Simulation summary

Within PET-OMat-S (machine-learned potential), Ir$_2$ZnZr (P4/mmm, No. 123) is found to have a formation energy from the elements of -0.68 eV per atom.
InSc$_2$Zn (Pmmm, No. 47) was studied in MACE-MPA-0 (machine-learned potential), where its frequency of the lowest Γ-point optical mode (negative values denote imaginary frequencies) equals 101.4 cm⁻¹.
MgSb$_2$ (Pna2$_1$, No. 33) was studied in optPBE-vdW, where its mean atomic volume equals 37.1 Å³/atom.
Within SevenNet-l3i5 (machine-learned potential), GePd$_3$Sr$_2$ (R$\bar{3}$m, No. 166) is found to have a Hill-averaged shear modulus G$_H$ of 22.18 GPa, a VRH-averaged elastic modulus E of 60.75 GPa, an elastic tensor component C$_{11}$ of 113.4 GPa, an elastic tensor component C$_{12}$ of 54.12 GPa, an elastic tensor component C$_{13}$ of 59.65 GPa and an elastic tensor component C$_{33}$ of 126.3 GPa.
Within r2SCAN, Pt2Ni2CuRu3 (Fmmm) (-1% biaxial strain in the (001) plane) (remark: without LO-TO splitting) is found to have a maximum zone-center phonon frequency (no LO-TO splitting) of 269 cm⁻¹.
Within HSE06, MgOZr$_3$ (Pm$\bar{3}$m, No. 221) is found to have a frequency of the lowest Γ-point optical mode (negative values denote imaginary frequencies) of -160.2 cm⁻¹.
Mn2CoAl (F-43m) (+4.5% shear strain between [110] and [001]) was studied in PBEsol (remark: doubtful), where its magnetic moment equals 0.50 μB per atom. In experiments on unstrained Mn2CoAl (F-43m), the saturation moment per atom is 0.515 μB (polycrystal, 5 K, SQUID VSM magnetisation).
Ag3SeF (R3) was studied in PBEsol+D3 (remark: doubtful: it relaxed to a cell whose proportions differ from the given one's by over 8%), where its Hill-averaged shear modulus G$_H$ equals 6.68 GPa, its VRH-averaged elastic modulus E equals 19.50 GPa, its elastic tensor component C$_{11}$ equals 119.4 GPa, its elastic tensor component C$_{12}$ equals 106.1 GPa and its elastic tensor component C$_{13}$ equals 51.01 GPa.
Within r2SCAN, Cu$_2$Sn (P$\bar{3}$m1, No. 164) (on the lattice of Cu2Al) is found to have a density of electronic states g(E) within roughly 0.2 eV on either side of the Fermi level of 0.278 states/eV per atom.
Within MACE-MPA-0 (machine-learned potential), Pb3CdS2Se2 (R-3m) is found to have a frequency of the lowest Γ-point optical mode (negative values denote imaginary frequencies) of 34.49 cm⁻¹.
Al$_2$HfIn$_2$V$_2$ (Imm2, No. 44) was studied in r²SCAN-L, where its density of electronic states g(E) within roughly 0.4 eV on either side of the Fermi level equals 0.596 states/eV per atom and its alloy formation enthalpy from the I4/mmm parent compounds HfV$_2$In$_4$ and HfV$_2$Al$_4$ equals 46.59 meV/atom.
Within SevenNet-0 (machine-learned potential), HgMg$_2$O$_3$ (R$\bar{3}$m, No. 166) (remark: without LO-TO splitting) is found to have a maximum zone-center phonon frequency (no LO-TO splitting) of 667 cm⁻¹.
Co$_4$NiTa (F$\bar{4}$3m, No. 216) was studied in MACE-MPA-0 (machine-learned potential), where its ν$_{VRH}$ equals 0.335, its polycrystalline P-wave velocity equals 5.889 km/s, its transverse sound velocity v$_t$ of the polycrystalline aggregate equals 2.932 km/s and its Debye temperature from elastic wave velocities equals 427.0 K.
Within optB88-vdW, Al$_2$INaS$_3$ (Cm, No. 8) (remark: doubtful) is found to have an electron band mass of 0.41 mₑ.
Lu$_2$PdPt (Fm$\bar{3}$m, No. 225) was studied in PBEsol, where its density of electronic states g(E) within roughly 0.2 eV on either side of the Fermi level equals 0.508 states/eV per atom, its Hill-averaged shear modulus G$_H$ equals 44.07 GPa, its VRH-averaged elastic modulus E equals 118.3 GPa, its elastic tensor component C$_{11}$ equals 173.8 GPa, its elastic tensor component C$_{12}$ equals 100.5 GPa and its elastic tensor component C$_{44}$ equals 49.85 GPa.
Within PET-MAD-S 1.6 (machine-learned potential), CdCl$_3$Fr (Pm$\bar{3}$m, No. 221) is found to have a mean atomic volume of 29.2 Å³/atom.
Ag$_2$SeTe$_2$ (C2/m, No. 12) was studied in HISS, where its calculated energy band gap equals 0.00 eV.
Ba$_2$CoO$_2$Se$_2$Zn (P3m1, No. 156) was studied in r2SCAN (remark: not the ground state), where its electron band mass equals 2.30 mₑ.
AgAl$_3$Ti$_2$ (Cmmm, No. 65) (+0.75% biaxial strain in the (010) plane) was studied in r2SCAN, where its frequency of the lowest Γ-point optical mode (negative values denote imaginary frequencies) equals 114.1 cm⁻¹.
Within HSE06, Ca$_4$Ga$_6$O$_{13}$ (I$\bar{4}$3m, No. 217) is found to have a calculated energy band gap of 4.81 eV.
FeGaIrTi (F$\bar{4}$3m, No. 216) was studied in r²SCAN+rVV10, where its mean atomic volume equals 13.1 Å³/atom.
Within r2SCAN, Te$_2$Ti (Fd$\bar{3}$m, No. 227) is found to have a density of electronic states g(E) within roughly 0.4 eV on either side of the Fermi level of 0.449 states/eV per atom.
half-Heusler LuNiSb (F$\bar{4}$3m, No. 216) was studied in r2SCAN, where its formation energy from the elements equals -0.96 eV per atom.
Within SG4, CaI$_6$RbSb (P312, No. 149) (remark: without LO-TO splitting) is found to have a maximum zone-center phonon frequency (no LO-TO splitting) of 189 cm⁻¹.